When a neutral Zn vacancy (site 3 of 5) in Mg3Zn5S5Te3 (P3m1) (48-atom cell) is calculated with DFT (PBEsol) (remark: doubtful: the moment doesn't fit the electron count, so bands are partly filled on this k-mesh), the net spin moment of the cell is 0.666 μB and the largest spin moment on one atom is 0.104 μB.

We ran DFT (PBEsol) on a platinum substitutional on gold in AuCu<sub>2</sub>In (I-4m2, No. 119) (1/9 substitution) and found that its substitution energy is -0.57 eV.

We ran DFT (PBEsol) on an aluminum substitutional on mercury (7-fold site) in CsHg (P-1, No. 2) (1/16 substitution) and found that its density of states within about 0.4 eV of the Fermi level is 0.701 states/eV per atom.

We ran WC on MgIrP (P2<sub>1</sub>/c, No. 14) and found that its density of states within about 0.4 eV of the Fermi level is 0.223 states/eV per atom.

When Mg2Sc3Cu (P4/mmm) is calculated with r2SCAN meta-GGA, the density of states within about 0.2 eV of the Fermi level is 0.783 states/eV per atom.

We ran HSE06 hybrid DFT on a vanadium substitutional on titanium in Sr<sub>3</sub>TiO<sub>5</sub> (I4/mcm, No. 140) (1/4 substitution) and found that its lattice constant a is 6.906 Å, its lattice constant c is 11.42 Å, its mean distance from the doped site to its 4 nearest neighbours is 1.771 Å and its change in volume per atom is -0.332 %.

When Cu<sub>3</sub>ZnAl<sub>2</sub> (001) (Imma, No. 74) (6.3-Å-thick slab) is calculated with HSE06 hybrid DFT (remark: doubtful), the density of states within about 0.2 eV of the Fermi level is 0.202 states/eV per atom.

We ran optB88-vdW on Ba<sub>2</sub>SrAg<sub>6</sub> (P-31m, No. 162) and found that its density of states within about 0.4 eV of the Fermi level is 0.403 states/eV per atom.

When the (10-10) surface of Zr8NO2 (P-3m1) (11.7 Å film) is calculated with r2SCAN+D3(BJ), the density of states within about 0.2 eV of the Fermi level is 0.873 states/eV per atom.

When YPd<sub>2</sub>Sn (P6<sub>3</sub>/mmc, No. 194) is calculated with r2SCAN meta-GGA, the volume is 20.1 Å³ per atom. In the lab, YPd2Sn (Fm-3m) shows a volume of 18.96 Å³/atom (diffraction).

When VHf2NbC4 (P-1) is calculated with MGGAC, the density of states within about 0.4 eV of the Fermi level is 0.367 states/eV per atom.

We ran DFT (PBEsol) on a neutral molybdenum-on-niobium antisite defect in NbMo<sub>7</sub> (R-3m, No. 166) (32 atoms per supercell) and found that its density of states within about 0.4 eV of the Fermi level is 0.581 states/eV per atom.

When a neutral silicon interstitial in Mg<sub>2</sub>Si (P-62m, No. 189) (54 atoms per supercell) is calculated with r2SCAN meta-GGA, the density of states within about 0.4 eV of the Fermi level is 0.129 states/eV per atom.

When the neutral sulfur vacancy (site 5 of 5) in HfTi<sub>4</sub>S<sub>10</sub> (P-3m1, No. 164) (45-atom supercell, elemental reference states) is calculated with PET-OMat-S+D3(BJ) (machine-learned potential), the defect formation energy is 3.40 eV.

When CuAu-type LiBi (110) (11.8-Å-thick slab) is calculated with vdW-DF-C09 (remark: doubtful), the surface energy is 0.56 J/m².

We ran HSE06 hybrid DFT on mercury-site arsenic (AsHg) in stannite-type Cu2HgSnTe4 (1 in 4) and found that its calculated gap between filled and empty levels is 0.000 eV.

When a neutral gold-on-silver antisite defect in Au<sub>2</sub>AgCuIn<sub>2</sub> (P-4m2, No. 115) (24 atoms per supercell) is calculated with r2SCAN+SOC, the density of states within about 0.4 eV of the Fermi level is 0.366 states/eV per atom.

When Ge substituting for As (site 1 of 2) in Ga2Al2As3Sb (Cmm2) (1 in 12) is calculated with DFT (PBEsol) (remark: doubtful), the substitution energy is 1.19 eV.

When Pb3O4 (P42/mbc) is calculated with r2SCAN meta-GGA, the energy of formation is -1.20 eV per atom. Experimentally, Pb3O4 (P42/mbc) has a formation enthalpy of -718 kJ/mol, or -1.06 eV/atom (298 K).

When NpO<sub>2</sub> (110) (Fm-3m, No. 225) (3.8-Å-thick slab) is calculated with MACE-MPA-0 (machine-learned potential), the surface energy is 0.92 J/m².

We ran MS-PBEl on Pb<sub>2</sub>SnSSe<sub>2</sub> (Imm2, No. 44) (remark: doubtful: it includes the strain energy of another functional's geometry) and found that its energy of formation is -0.42 eV per atom.

We ran r2SCAN meta-GGA on TaNbMoP<sub>3</sub> (010) (Cm, No. 8) (8.2-Å-thick slab) and found that its surface energy is 2.56 J/m².

We ran PBEsol+DMFT on Mg<sub>2</sub>Rh<sub>2</sub>Si (P4/mbm, No. 127) and found that its largest lasting moment of a d shell in the paramagnet is 0.020 μB, its largest instantaneous moment of a d shell is 1.047 μB and its mass enhancement of the quasiparticles is 1.049.

When FeCo<sub>3</sub>Ni<sub>3</sub> (11-20) (R3m, No. 160) (6.1-Å-thick slab) is calculated with optPBE-vdW, the net moment is 1.42 μB per atom.

We ran HSE06 hybrid DFT on a neutral Se-on-S antisite (site 1 of 2) in Cd2Zn2S3Se (Amm2) (32-atom cell, from the pure elements) (remark: doubtful: it includes the strain energy of another functional's geometry) and found that its defect formation energy is 0.12 eV.

When a ruthenium substitutional on iridium (next to 6 Hf, 4 Ir and 2 Mg) in MgHf<sub>5</sub>Ir<sub>6</sub> (C2/m, No. 12) (1/12 substitution) is calculated with HSE06 hybrid DFT, the substitution energy is 0.15 eV.

When a neutral hydrogen interstitial in YAuSi (Pnma, No. 62) (24 atoms per supercell) is calculated with HSE06 hybrid DFT, the density of states within about 0.4 eV of the Fermi level is 0.276 states/eV per atom.

We ran r2SCAN meta-GGA on FeCr<sub>2</sub>S<sub>4</sub> (001) (C2/m, No. 12) (15.3-Å-thick slab) and found that its density of states within about 0.2 eV of the Fermi level is 0.313 states/eV per atom, its spin polarisation near the Fermi level is 61.37 % and its largest spin moment on one atom is 3.235 μB.

When the (100) surface of Ca3Ag2 (P4/mbm) (8.0 Å film) is calculated with DFT (PBEsol), the work function is 2.96 eV.

We ran r2SCAN meta-GGA on MgSc<sub>2</sub>N (10-10) (P6<sub>3</sub>/mmc, No. 194) (5.5-Å-thick slab) and found that its work function is 3.18 eV.

We ran PBEsol+DMFT on Zn substituting for Ga in MnGaGe (P4/nmm) (1 in 8) and found that its largest lasting moment of a d shell in the paramagnet is 2.463 μB and its largest instantaneous moment of a d shell is 2.933 μB.

We ran DFT (PBEsol) on a neutral Ca vacancy (site 1 of 2) in Ca3Pd2As4 (C2/m) (36-atom cell) (remark: doubtful) and found that its density of states within about 0.4 eV of the Fermi level is 0.385 states/eV per atom.